First-principles data

| Crystal | Space group | Case | expt. | Functional | Result |
|---|---|---|---|---|---|
| Ta<sub>3</sub>B<sub>4</sub> | Immm | - | volume = 10.30 Å³/atom (diffraction) | r2SCAN+SOC | volume per atom 10.3 Å^3/atom |
| Mn<sub>2</sub>RuGa<sub>3</sub> | P4/mmm | - | - | r2SCAN+rVV10 | volume per atom 14.0 Å^3/atom |
| SrS<sub>2</sub> (strontium disulfide) | I4/mcm | - | - | r2SCAN meta-GGA | bulk modulus B<sub>0</sub> 53 GPa |
| CsKLi<sub>2</sub>Te<sub>2</sub> | P4mm | - | - | TASK | calculated minimum direct band gap 4.481 eV |
| Ag (elemental silver) | Fm-3m | +1.5% biaxial strain in the (110) plane | unstrained Ag (Fm-3m): volume = 17.05 Å³/atom (293 K, diffraction) | PET-OMAD-S (machine-learned potential) | volume per atom 16.9 Å^3/atom |
| YSi2 | P6/mmm | - | volume = 17.53 Å³/atom (diffraction) | HSE06 hybrid DFT | volume per atom 19.0 Å^3/atom |
| SrIrZn | P-6m2 | - | - | HSEsol | volume per atom 22.3 Å^3/atom |
| MgBe2Zn2S5 | R3m | - | - | DFT (PBEsol) | E<sub>f</sub> -0.99 eV per atom |